## molybdenum selenide Mo4Se3 (space group R-3m), in the Bi4Se3 lattice
r2SCAN+rVV10 results
remark: without LO-TO splitting
highest Γ-point phonon frequency: 187 cm^-1

## Mg3BN3 (magnesium boronitride) (space group P63/m), under 12 GPa
r2SCAN+D3(BJ) results
cell volume per atom: 9.2 Å³ per atom
measured: Mg3BN3 (P63/mmc) at ambient pressure: volume = 12.46 Å³/atom (diffraction)

## Mg-Ag-Cu compound Mg3AgCu2 (space group P4/mmm)
SOGGA11 results
formation energy from the elements: -0.15 eV per atom

## rhodium gallium germanide Rh2Ga2Ge (space group P-3m1)
vdW-DF3-opt2 results
formation energy from the elements: -0.45 eV per atom

## CSi3 (space group C2/m), -1.5% isotropic strain within the (001) plane
LDA results
cell volume per atom: 14.3 Å³ per atom

## ordered Mg0.5Hg0.5Se (space group P-4m2)
PBEsol+D3 results
remark: doubtful: it relaxed to a cell whose proportions differ from the given one's by over 8%
maximum zone-centre vibrational frequency of the computational cell: 312.9 cm^-1

## strontium nickel fluoride SrNiF6 (space group R-3m)
r²SCAN results
a-axis length: 7.106 Å
lattice parameter c: 6.625 Å
D_calc: 4.476 g cm⁻³
mean nearest-neighbor separation: 1.884 Å
shortest Ni nearest-neighbour distance: 1.774 Å
distance from nickel to the furthest atom in its first coordination sphere: 1.774 Å
measured: a = 7.074, c = 6.656 Å (diffraction)

## MgSe (space group P42/mnm), at 1.5 GPa
HSE06 results
ΔV/V0: -3.196 %

## molybdenum arsenide Mo3As (space group Pm-3n)
HISS results
theoretical bandgap energy: 0.00 eV

## ordered GaP0.6As0.4 (space group Imm2)
LDA results
mh* (harmonic average over directions): 0.163 mₑ

## AlB2N3 (space group Cm), under 10 GPa
LDA results
cell volume per atom: 8.0 Å³ per atom

## alpha-NaFeO2-type HfN2Sr (space group R-3m)
r²SCAN results
cell volume per atom: 14.2 Å³ per atom